Simulation summary

Co2NiSi6 (Cmcm) by GFN1-xTB (tight binding) → energy relative to the I4/mmm order -1.744 meV/atom
TaZn2 (Fd-3m) by r2SCAN → density of states within about 0.2 eV of the Fermi level 0.368 states/eV per atom
Pb2YNbO6 (Fm-3m) by r2SCAN → energy of formation -2.45 eV/atom
Ge3Si3N8 (Imm2) by LDA (remark: without LO-TO splitting) → top optical phonon 924 cm-1
fcc In by PBE → volume 27.2 Å³/atom; vs experiment: In (I4/mmm): volume = 25.49 Å³/atom (diffraction)
monoclinic BaBiO3 (C2/m) by r2SCAN (remark: doubtful: so small a gap may close between the k-points) → calculated band gap 0.09 eV
Nb8Mn2Cu5 (P42/mnm) by PBE → volume 15.7 Å³/atom
h-BN (P63/mmc), +2% uniaxial strain along [1-100], other dimensions held by r2SCAN+rVV10 (remark: doubtful) → hole mass (harmonic mean over directions) 1.001 m_e
α-Ga4GeO8 by PBE+D3(BJ) → energy of formation -1.85 eV/atom
Yb2Ti2O7 (Fd-3m), biaxially strained by +3% in the (001) plane by PBEsol (remark: 4f levels left out) → energy relative to the unstrained cell 23.86 meV/atom, mean in-plane stress, positive in tension 11.28 GPa
SbGa4AlN6 (P3m1), constrained to the YGa4AlN6 lattice by PBE → mean distance to the nearest neighbour 1.981 Å, mean distance from the Sb site to its 4 nearest neighbours 2.292 Å
spinel Sn3N4, under 6 GPa pressure by PBEsol (remark: doubtful) → hole mass (harmonic mean over directions) 0.773 m_e
cubic GaAs, uniaxially strained by +3% along [110] by PBE → lowest optical phonon at the zone centre (negative if imaginary) 239.9 cm⁻¹
CdF2 (P3_121) by PBEsol → energy relative to the P6222 structure -90.35 meV/atom
HgSbS2 (P3m1) by r2SCAN (remark: doubtful) → density of states within about 0.2 eV of the Fermi level 0.714 states/eV per atom, mean Fermi velocity 2.582 10⁵ m/s
Na2IrO3 (C2/m), -4.5% biaxial strain in the (001) plane by SevenNet-0 (machine-learned potential) → volume 11.2 Å³/atom
ordered Sn0.4375Si0.5625 (R3m), biaxially strained by -4.5% in the (0001) plane by SevenNet-l3i5 (machine-learned potential) → energy relative to the unstrained cell 35.77 meV/atom, mean in-plane stress, positive in tension -4.823 GPa
ordered InP0.5Sb0.5 (P3m1), under 3 GPa pressure by LDA → density of states within about 0.2 eV of the Fermi level 0.050 states/eV per atom
LiBiO3 (R-3), on the lattice of LiNbO3 by PBEsol (remark: without LO-TO splitting) → top optical phonon 605 cm-1
ordered Sn0.125Si0.375Ge0.5 (P1), Cm ordering, 42% unlike pairs by r2SCAN → volume 23.0 Å³/atom
ordered PdGe0.25Si0.75 (Pm), biaxially strained by +1.2% in the (001) plane by PBE → volume 15.7 Å³/atom
GaInAsSb (P3m1) by PBEsol → elastic constant C44 21.71 GPa
MgSnO2 (Pm), under 2.5 GPa pressure by PBE+D3(BJ) → longest distance from O to its first shell of neighbours 2.302 Å, change in volume -5.550 %
Ni2Sn2O7 (Fd-3m) by PBE+U → energy of formation -1.43 eV/atom
GeSb2Se2Te2 (I-4m2) by PET-OMat-S (machine-learned potential) (remark: without LO-TO splitting) → top optical phonon 137 cm-1
Hf2TiMoSi2 (P21/m), +2.4% biaxial strain in the (010) plane by PBE → longest distance from Hf to its first shell of neighbours 3.108 Å, strain normal to the (010) plane -2.687 %
ordered Hf0.75Zr0.25O2 (P1), biaxially strained by +1.5% in the (001) plane by MACE-MPA-0 (machine-learned potential) → volume 11.6 Å³/atom
NaSbTe2 (R-3m), +2.4% uniaxial strain along [0001] by PBE+D3(BJ) (remark: doubtful; without LO-TO splitting) → top optical phonon 247 cm-1
In2O (Pn-3m) by optB88-vdW → density of states within about 0.2 eV of the Fermi level 0.641 states/eV per atom
YFe4Al8 (I4/mmm), -0.8% biaxial strain in the (001) plane by PBEsol → lattice constant a 8.547 Å, lattice constant c 4.988 Å, density 4.814 g/cm³, mean distance to the nearest neighbour 2.550 Å, shortest distance from Al to its first shell of neighbours 2.487 Å, longest distance from Al to its first shell of neighbours 3.160 Å; vs experiment: unstrained YFe4Al8 (I4/mmm): a = 8.756, c = 5.045 Å (single crystal, single-crystal X-ray diffraction)
B4NPSb2 (R3m) by r2SCAN (remark: doubtful: it includes the strain energy of another functional's geometry) → energy of formation 0.43 eV/atom
Rb4AgFeF8 (C2/m), -1% uniaxial strain along [010] by SevenNet-l3i5 (machine-learned potential) (remark: not the ground state) → energy relative to the unstrained cell 0.406 meV/atom, uniaxial stress, positive in tension -0.669 GPa